Simulation summary

Task: estimate the DFT (r2SCAN) result for LiH (#160) (-4.5% biaxial strain in the (0001) plane) (remark: without LO-TO splitting).
Answer: highest phonon wavenumber at q = 0 (without LO–TO splitting) 1233 cm^-1
In the lab, unstrained LiH (Fm-3m) shows a highest zone-centre phonon of 590.4 cm⁻¹ (zone-centre TO phonon).

Task: estimate the DFT-PBEsol result for Sc3ZrCu2 (P4/mmm) (-2.4% biaxial strain in the (001) plane) (remark: without LO-TO splitting).
Answer: highest phonon wavenumber at q = 0 (without LO–TO splitting) 216 cm^-1

Q: What does GFN1-xTB (tight binding) give for Ga3AlN4 (#160) (+0.8% uniaxial strain along [11-20]) (remark: without LO-TO splitting)?
A: The highest phonon wavenumber at q = 0 (without LO–TO splitting) is 526 cm^-1.

Task: estimate the optB88-vdW result for AuIn2 (Fm-3m) (-0.75% uniaxial strain along [110]) (remark: without LO-TO splitting).
Answer: highest phonon wavenumber at q = 0 (without LO–TO splitting) 118 cm^-1

Task: estimate the DFT (r2SCAN) result for Ca3S2Se (#164) (remark: without LO-TO splitting).
Answer: highest phonon wavenumber at q = 0 (without LO–TO splitting) 311 cm^-1

Task: estimate the DFT-PBEsol result for TiCo7 (#225) (remark: without LO-TO splitting).
Answer: highest phonon wavenumber at q = 0 (without LO–TO splitting) 296 cm^-1

Task: estimate the DFT-PBEsol result for Rb3NaAuICl2 (#6) (remark: without LO-TO splitting).
Answer: highest phonon wavenumber at q = 0 (without LO–TO splitting) 148 cm^-1

Q: What does PET-MAD-S 1.6 (machine-learned potential) give for InGa3AlAs2Sb3 (Cm) (at 6 GPa) (remark: without LO-TO splitting)?
A: The highest phonon wavenumber at q = 0 (without LO–TO splitting) is 366 cm^-1.

Task: estimate the DFT-PBEsol result for Ta4Rh4Ga2BiSb (#82) (remark: without LO-TO splitting).
Answer: highest phonon wavenumber at q = 0 (without LO–TO splitting) 242 cm^-1

Task: estimate the DFT-PBEsol result for YTiPO (#129) (remark: without LO-TO splitting).
Answer: highest phonon wavenumber at q = 0 (without LO–TO splitting) 498 cm^-1

Task: estimate the DFT (r2SCAN) result for Ga3AlP3Sb (#8) (remark: without LO-TO splitting).
Answer: highest phonon wavenumber at q = 0 (without LO–TO splitting) 415 cm^-1

Q: What does DFT-PBEsol give for BaSi2 (#191) (remark: without LO-TO splitting)?
A: The highest phonon wavenumber at q = 0 (without LO–TO splitting) is 438 cm^-1.
In experiments on BaSi2 (orthorhombic, Pnma), the highest zone-centre phonon is 486 cm⁻¹ (film, Raman microscopy).